DFT-PBE run on tetragonal LaCuOS (P4/nmm) finished: lattice parameter a = 3.996 Å, c-axis length = 8.556 Å, crystal density = 6.091 g/cm³, mean nearest-neighbour distance = 2.394 Å, shortest Cu nearest-neighbour distance = 2.422 Å, first-shell Cu bond distance (max.) = 2.422 Å [experiment: a = 3.994, c = 8.521 Å, density 6.14 g/cm³ (measured density)]
DFT-PBEsol run on L12 Pt3Zn (Pm-3m) finished: lattice parameter a = 3.876 Å, crystal density = 18.56 g/cm³, mean nearest-neighbour distance = 2.740 Å [experiment: a = 3.893 Å (diffraction)]
DFT (LDA) run on PtPdSi2 (Pmn21), -2% biaxial strain in the (001) plane finished: lattice parameter a = 3.456 Å, lattice parameter b = 5.431 Å, c-axis length = 6.082 Å, crystal density = 10.41 g/cm³, mean nearest-neighbour distance = 2.403 Å, shortest Pd nearest-neighbour distance = 2.398 Å
DFT-PBE run on monoclinic Cd5ZnSSe5 (Pm), +2.4% uniaxial strain along [010] finished: lattice parameter a = 7.366 Å, lattice parameter b = 4.384 Å, c-axis length = 10.50 Å, crystal density = 5.163 g/cm³, mean nearest-neighbour distance = 2.598 Å, shortest Zn nearest-neighbour distance = 2.484 Å